Compound & Symmetry & System & Theory & Remark & Result & experiment \\
\hline
orthorhombic RbAuSe & Cmcm, no. 63 & - & DFT (r2SCAN) & - & average volume per atom 33.0 Å³/atom & volume = 31.76 Å³/atom (diffraction) \\
orthorhombic ordered Zr1.5Ti1.5Te2 & Amm2, no. 38 & +2% [100] uniaxial strain, lateral dimensions fixed & r2SCAN-L & doubtful & DOS near E_F (about ±0.2 eV) 0.526 states/eV per atom & - \\
MgCd2Zn3O6 & P3m1 & - & MACE-MPA-0 (machine-learned potential) & - & single-crystal elastic constant C44 19.17 GPa; Poisson's ratio (Hill) 0.374; longitudinal sound velocity v_l (polycrystalline) 5.157 km s⁻¹; shear sound speed (polycrystalline) 2.312 km s⁻¹; θ_D^el 323.7 K & - \\
monoclinic SiC3N4 & Pm, no. 6 & - & DFT (PBEsol) & - & average volume per atom 7.4 Å³/atom & - \\
Zn4SeS3 & P-43m & - & DFT (PBEsol) & - & directionally averaged lattice thermal conductivity κ_L at 300 K 21.16 W/m·K; average κ_L at 300 K (isotopically pure) 22.57 W/m·K & - \\
ScPt2Zn2Ga2 & R-3m & - & SCAN & - & DOS near E_F (about ±0.2 eV) 0.341 states/eV per atom & - \\
TaIrRhZn & I-4m2 & - & DFT (PBEsol) & - & min. optical phonon freq. at Γ (imag. as negative) 133.9 cm^-1; basal-plane resistivity due to electron-phonon scattering at 300 K 27.92 uOhm cm; c-axis ρ_e-ph at 300 K 4.712 uOhm cm; dimensionless electron–phonon coupling λ_el-ph 0.240; electron mean free path at 300 K 13.70 nm & - \\
sulvanite-type Cu3VTe4 & - & - & PET-OMAD-S (machine-learned potential) & - & average volume per atom 24.6 Å³/atom & - \\